DFT results

compound & space group & case & functional & remark & result & expt. \\
\hline
La2RuInO6 & I4/m & - & PBEsol & - & ρ_calc 7.568 g/cm^3; average nearest-neighbour interatomic distance 2.114 Å; lattice constant a 5.631 Å; lattice constant c 8.163 Å; In-site bond length averaged over the 6 nearest neighbours 2.113 Å & - \\
tetragonal Ba2ZrSnO6 & P4/mmm & - & PBE & - & effective mass of electrons 0.30 m0 & - \\
Co9S8 & Fm-3m & -2% uniaxial strain along [001] & LDA & - & average volume per atom 12.8 Å^3/atom & unstrained Co9S8 (Fm-3m): volume = 14.39 Å³/atom (diffraction) \\
TiVMnFe & P4mm & at 10 GPa & PBEsol & - & ΔV/V -3.875 % & - \\
trigonal LaY2LuO6 & P3m1 & +4.5% uniaxial deformation along [0001] & PBE & - & energy difference ΔE with respect to the unstrained lattice 9.661 meV atom⁻¹; σ_uniaxial (tensile > 0) 5.018 GPa & - \\
WZ AlAs & - & - & PET-MAD-S 1.6 (machine-learned potential) & - & G_H 39.75 GPa; E_Hill 100.1 GPa; E − E(P63/mmc) -314.3 meV atom⁻¹ & AlAs (F-43m): shear modulus = 42.4 GPa, Young's modulus = 116 GPa \\
Fe2CoZn7O10 & P1 & - & PBE+U & - & lattice constant a 3.299 Å; lattice parameter b 3.300 Å; lattice constant c 26.61 Å & - \\
hexagonal ordered W0.5Mo0.5SSe & P-6m2 & under biaxial strain of -2.4% in the (0001) plane & GFN1-xTB (tight binding) & doubtful: it relaxed to a cell whose proportions differ from the given one's by over 8% & frequency of the lowest Γ-point optical mode (negative values denote imaginary frequencies) 23.22 1/cm & - \\
hexagonal BiF3 & P6_3/mmc & - & PET-MAD-S 1.6+D3(BJ) (machine-learned potential) & - & average volume per atom 12.8 Å^3/atom & BiF3 (Fm-3m): volume = 12.09 Å³/atom (295 K, diffraction) \\
MgZn5Se6 & Cm & - & PBE & - & formation enthalpy -0.79 eV atom⁻¹ & - \\
t-Se & - & - & r2SCAN+rVV10 & - & compression modulus 21 GPa & bulk modulus = 8.3 GPa (298 K) \\
cubic RuNiSi & F-43m & - & SevenNet-l3i5 (machine-learned potential) & without LO-TO splitting & highest-frequency Γ mode without LO–TO splitting 312 1/cm & - \\
SnPbSSe & - & freestanding sheet, both in-plane lattice constants changed by -0.75% & revPBE & - & effective mass of electrons 0.16 m0 & - \\
trigonal LaLuO3 & P3m1 & +1.5% biaxial (0001) strain at constant perpendicular cell length & HSE06@PBE & - & theoretical direct gap E_g,dir 5.755 eV & LaLuO3 (Pnma): optical gap = 5.6 eV (at an unstated temperature, on a single crystal) \\
orthorhombic Hg3Sb & Pmmm & - & LDA & - & near-Fermi-level density of states (DOS, window half-width ≈ 0.2 eV) 0.388 states/eV per atom; average band velocity magnitude at E_F 10.78 10⁵ m/s & - \\
K2Fe2V4O13 & C2/m & - & r2SCAN & - & theoretical gap between occupied and unoccupied bands at the sampled k-points (may overestimate the band gap, reported as 0 below 0.1 eV) 0.00 eV & - \\
rhombohedral HfSSe & R3m & - & r2SCAN & - & theoretical electronic band gap 0.62 eV & - \\
tetragonal Sr2IrVO6 & I4/m & under biaxial strain of +3% in the (110) plane & r2SCAN & - & average volume per atom 12.3 Å^3/atom & - \\
FeBr2 & - & freestanding sheet, lattice parameters set to CuBr2 values & HSE06 & - & largest single-site spin moment (m_max) 3.603 Bohr magnetons & - \\
ordered W0.5Mo0.5Se2 & - & freestanding sheet & LDA & - & IP 5.47 eV & - \\
trigonal Zn6S3SeTe2 & P3m1 & - & Stillinger-Weber (force field) & - & frequency of the lowest Γ-point optical mode (negative values denote imaginary frequencies) 37.22 1/cm & - \\
SiC7 & P-43m & +1.6% biaxial strain in the (001) plane & GFN1-xTB (tight binding) & without LO-TO splitting & highest-frequency Γ mode without LO–TO splitting 1199 1/cm & - \\
monoclinic Mn3CoB4 & Pm & - & PET-OMat-S (machine-learned potential) & without LO-TO splitting & highest-frequency Γ mode without LO–TO splitting 744 1/cm & - \\
TiZrCN & P4/mmm & -1.5% uniaxial strain along [100] & revTPSS & - & theoretical electronic band gap 0.00 eV & - \\
rhombohedral Ag & R-3m & - & PBE & - & near-Fermi-level density of states (DOS, window half-width ≈ 0.2 eV) 0.274 states/eV per atom & - \\
trigonal GaTaO4 & P3_121 & - & WC & doubtful: it includes the strain energy of another functional's geometry & formation enthalpy -2.33 eV atom⁻¹ & - \\
ScN & P63/mmc & +3.38% shear strain between [0001] and [1-100] & vdW-DF-cx & - & theoretical electronic band gap 0.36 eV & unstrained ScN (rock salt, Fm-3m): band gap = 1.2 eV (ARPES) \\
tetragonal Sr2NbTiO6 & P4/mmm & +0.8% uniaxial deformation along [001] & PBE & - & average volume per atom 12.9 Å^3/atom & - \\
triclinic ordered Sn0.5Si0.25Ge0.25O2 & P1 & under biaxial strain of -1.6% in the (010) plane & PET-MAD-S 1.6 (machine-learned potential) & - & average volume per atom 17.6 Å^3/atom & - \\
ε-CoSi & - & under biaxial strain of -1% in the (001) plane & GFN1-xTB (tight binding) & - & energy difference ΔE with respect to the unstrained lattice 2.552 meV atom⁻¹; avg. in-plane stress (+ = tension) -3.615 GPa & - \\
trigonal WSi2C3 & P3m1 & - & PBEsol & - & average volume per atom 11.1 Å^3/atom & - \\
trigonal InScMn2O6 & P-3m1 & under biaxial strain of -1.2% in the (0001) plane & PBEsol & - & near-Fermi-level density of states (DOS, window half-width ≈ 0.2 eV) 0.140 states/eV per atom; DOS spin polarization near E_F -32.50 %; largest single-site spin moment (m_max) 3.355 Bohr magnetons; energy difference ΔE with respect to the unstrained lattice 3.306 meV atom⁻¹; avg. in-plane stress (+ = tension) -3.940 GPa & - \\